Calculated properties

CuAl5 (space group P-3m1) (cell parameters taken from TiAl5) was studied in WC, where its computed energy gap equals 0.00 eV. Within Tersoff (force field), R8 Ge (space group R-3) (-2.25% biaxial strain in the (11-20) plane) is found to have a volume of 20.5 Å3/atom. Measurements on unstrained Ge (Fd-3m) find a volume of 22.63 Å³/atom (298 K, diffraction). Sc3InN4 (space group Pm-3m) was studied in r²SCAN, where its polycrystalline shear modulus in the Voigt-Reuss-Hill approximation equals 144.4 GPa, its Hill Young's modulus E_H equals 351.1 GPa, its C11 equals 369.3 GPa, its C12 equals 123.8 GPa and its C44 equals 161.0 GPa. TiCo (space group P4/nmm) was studied in GGA-PBEsol, where its ΔE_f equals -0.16 eV/atom. Experiment gives TiCo (Pm-3m) a formation enthalpy of -82.6 kJ/mol (298 K, direct synthesis calorimetry). Within MACE-MPA-0 (machine-learned potential), Mg4SeTe3 (space group P-4m2) is found to have a polycrystalline shear modulus in the Voigt-Reuss-Hill approximation of 13.44 GPa, a Hill Young's modulus E_H of 36.19 GPa, a C11 of 61.95 GPa, a C12 of 22.40 GPa, a C13 of 33.26 GPa and a C33 of 51.98 GPa. Within GGA-PBE, ZrC (space group P-6m2) is found to have a volume of 13.6 Å3/atom. In the lab, ZrC (Fm-3m) shows a volume of 12.98 Å³/atom (298 K, diffraction). ReSTe (space group F-43m) (under biaxial strain of +1.5% in the (001) plane) was studied in GGA-PBE, where its volume equals 22.4 Å3/atom. When unstrained ReSTe (F-43m) is measured, the volume is 21.11 Å³/atom (296 K, diffraction). Within revPBE, a sheet of Ga2SeS (+2% biaxial strain in its plane) (remark: doubtful) is found to have an ionization potential of 6.12 eV. CuVSSe (space group Pmm2) was studied in PBE+U, where its total magnetic moment per atom equals 0.50 μB/atom. La2PbSnS6 (space group P2_1/c) was studied in PET-OMat-S (machine-learned potential) (remark: without LO-TO splitting), where its maximum zone-center phonon frequency (no LO-TO splitting) equals 272 cm-1. Within GGA-PBEsol, HfAl (space group P4/mmm) is found to have a volume of 18.3 Å3/atom. Within Tersoff (force field), GeSi7 (space group R3m) (uniaxial ε_[0001] = +3%, ε_⊥ = 0) is found to have a strain-induced change in total energy of 10.27 meV per atom and a stress along the uniaxial loading direction (positive for tension) of 5.295 GPa. Ag2Cu2Al (space group R3m) ([0001] axis strained uniaxially by +2.4%) was studied in BLYP, where its strain-induced change in total energy equals 2.824 meV per atom and its stress along the uniaxial loading direction (positive for tension) equals 2.231 GPa. cubic CsPbBr3 (uniaxial ε_[110] = +3%, ε_⊥ = 0) was studied in r²SCAN (remark: without LO-TO splitting), where its maximum zone-center phonon frequency (no LO-TO splitting) equals 87 cm-1. Within GGA-PBEsol, NbW3CN3 (space group Cm) is found to have a D_calc of 11.88 g cm⁻³, a mean NN distance of 1.971 Å, an a-axis lattice constant of 13.21 Å, a b-axis length of 3.035 Å, a lattice parameter c of 5.316 Å and a lattice angle β of the conventional cell of 113.6 °. Within HSE06@PBE, Sb2WO6 (space group Aea2) (+3% biaxial strain in the (010) plane) is found to have a computed energy gap of 2.79 eV. Measurements on Sb2WO6 (P-1) find a band gap of 2.38 eV (nanostructure, UV-vis absorption edge of a suspension). Within GGA-PBE, Zn8S2Se3Te3 (space group Pm) (under biaxial strain of -4.5% in the (001) plane) is found to have a maximum distance from S to its first-shell neighbors of 2.397 Å and an out-of-plane strain normal to (001) of 2.651 %. Ag2BiO3 (space group Pc) (shear strain of +2.25% between the [100] and [010] directions) was studied in GGA-PBEsol (remark: doubtful: it relaxed to a cell whose proportions differ from the given one's by over 8%), where its computed energy gap equals 0.57 eV. When unstrained Ag2BiO3 (orthorhombic Pnn2) is measured, the band gap is 1.25 eV (ceramic, spectroscopic ellipsometry). Within PBE+D3(BJ), a sheet of Sb2Te3 (+4% uniaxial strain in its plane, at right angles to a shortest lattice vector) is found to have an ionization potential of 4.77 eV. Within GGA-PBE, antiferroelectric orthorhombic PbHfO3 ([010] axis strained uniaxially by +0.5%) is found to have a strain-induced change in total energy of 0.196 meV per atom and a stress along the uniaxial loading direction (positive for tension) of 1.035 GPa. YReIr2Si2 (space group Cmmm) was studied in GGA-PBE (remark: doubtful), where its DOS near E_F (about ±0.2 eV) equals 0.759 states/eV per atom. YTaO4 (space group Cmmm) was studied in MACE-MPA-0 (machine-learned potential), where its incompressibility equals 171 GPa. Cr2AlAs (space group P2_1) (under biaxial strain of -3% in the (100) plane) was studied in PET-OMat-S (machine-learned potential), where its strain-induced change in total energy equals 17.11 meV per atom and its ⟨σ_∥⟩ (tension positive) equals -7.230 GPa. Within SCAN, TiSiO4 (space group Cmmm) is found to have a hole effective mass (harmonic mean over directions) of 1.740 m₀, a polycrystalline shear modulus in the Voigt-Reuss-Hill approximation of 150.6 GPa, a Hill Young's modulus E_H of 380.6 GPa, a Hill-averaged Poisson ratio of 0.264 and a longitudinal wave velocity of the polycrystalline aggregate of 10.49 km s⁻¹. Within GGA-PBEsol, TiTaRuCo5 (space group Pmm2) (+2% biaxial strain in the (100) plane) (remark: doubtful: it relaxed to a cell whose proportions differ from the given one's by over 8%) is found to have a DOS near E_F (about ±0.2 eV) of 1.169 states/eV per atom, a strain-induced change in total energy of 9.978 meV per atom and a ⟨σ_∥⟩ (tension positive) of 6.775 GPa. rock-salt SrTe was studied in HSE06@PBE, where its computed E_g^dir equals 3.330 eV. As measured, it has a smallest direct gap of 3.6 eV (optical spectroscopy). HfNb2V3N6 (space group P3m1) (+2% uniaxial strain along [11-20], other dimensions held) was studied in GGA-PBE, where its DOS near E_F (about ±0.4 eV) equals 0.416 states/eV per atom, its strain-induced change in total energy equals 6.151 meV per atom and its stress along the uniaxial loading direction (positive for tension) equals 10.23 GPa. Within GGA-PBEsol, ZnSiO3 (space group Cm) ([001] axis strained uniaxially by -1%) (remark: doubtful) is found to have a hole effective mass (harmonic mean over directions) of 1.437 m₀. Within GGA-PBE, chalcopyrite AgAlTe2 ((001) plane strained biaxially by +2.25%, remaining dimensions unchanged) (remark: doubtful) is found to have a static ε_r of 11.5. NbAg (space group Cmmm) was studied in PBE+rVV10L, where its DOS near E_F (about ±0.2 eV) equals 0.778 states/eV per atom and its ⟨v_F⟩ equals 5.266 10⁵ m/s. Within r²SCAN, HfTiV2Si4 (space group Pm) is found to have a D_calc of 6.313 g cm⁻³, a mean NN distance of 2.461 Å, an a-axis lattice constant of 4.955 Å, a b-axis length of 3.656 Å, a lattice parameter c of 6.398 Å and a lattice angle β of the conventional cell of 90.53 °. TiC (space group P-6m2) was studied in GGA-PBEsol, where its DOS near E_F (about ±0.2 eV) equals 0.210 states/eV per atom and its ⟨v_F⟩ equals 2.565 10⁵ m/s.